Calculated properties

At the DFT (PBE) level, Ge3Sn [P3m1] shows a cell volume per atom of 26.9 Å3/atom. Measurements on unstrained SnO2 (P42/mnm) find a volume of 11.92 Å³/atom (diffraction). At the rigid-ion Morse (force field) level, rutile tin dioxide [P4_2/mnm] (under biaxial strain of -1.5% in the (001) plane) shows a cell volume per atom of 11.7 Å3/atom. At the AM05 level, kesterite Cu2GeTe4Zn (under biaxial strain of +1.6% in the (001) plane) shows a cell volume per atom of 27.2 Å3/atom. At the DFT (PBE) level, LiPbTiH6 [F-43m] shows a cell volume per atom of 11.6 Å3/atom. According to PET-OMAD-S (machine-learned potential), La2NiSe6Zn [R-3] has a cell volume per atom of 21.8 Å3/atom. At the PET-MAD-S 1.6 (machine-learned potential) level, CGe2Si [Pmm2] (9 GPa) shows a cell volume per atom of 15.6 Å3/atom. According to SevenNet-0 (machine-learned potential), Cr3MoO8 [Cmmm] (1.5 GPa) has a cell volume per atom of 10.6 Å3/atom. At the DFT (PBE) level, GaSTeTl [Pm] shows a cell volume per atom of 32.2 Å3/atom.